According to r²SCAN+rVV10, Ge3SSeTe (space group Cm) has a mean electron effective mass of 0.15 m_e.
At the r²SCAN level, AlGaFe (space group I4mm) shows a volume of 13 Å³/atom.
According to mTASK, the (110) surface of RuV2Ti (space group F-43m) (6.4 Å film) has a work function of 4.0 eV.
According to N12, the (110) surface of MoHfO4 (space group I41/amd) (3.5 Å film) (remark: doubtful: it includes the strain energy of another functional's geometry) has a surface energy of 1.0 J/m2.
At the PBEsol level, NaRbS (space group P4/nmm) shows a calculated widest gap near the Fermi level of 2.351 eV and a calculated gap between filled and empty levels of 2.351 eV.
At the HSE06 level, the (100) surface of CuPd2Ta (space group I4/mmm) (3.8 Å film) shows a work function of 5.0 eV.
At the r²SCAN level, rock-salt yttrium bismuthide shows a calculated band gap of 0.0 eV. Experimentally, it has a band gap of 0 eV (metallic, no gap).
According to LDA, Sc substituting for Ru in B2 RuTi (space group Pm-3m) (25% Sc) has a density of states within about 0.4 eV of the Fermi level of 0.967 states/eV per atom.
According to PBEsol, AuKRbAs (space group Ama2) has a formation energy of -0.5 eV/atom.
At the r²SCAN level, Ta substituting for Ca in C15 Rh2Ca (1 in 8) shows a lattice constant a of 7.470 Å, a mean distance from the doped site to its 16 nearest neighbours of 3.055 Å and a change in volume per atom of -1.621 %.
According to sX-LDA, the (010) surface of Si3Ge2Sn (space group Cm) (8.0 Å film, hydrogen-capped) has an ionization energy of 4.9 eV.
According to rev-vdW-DF2, the (010) surface of SnIn2Au3 (space group P21/m) (3.8 Å film) has a work function of 4.3 eV.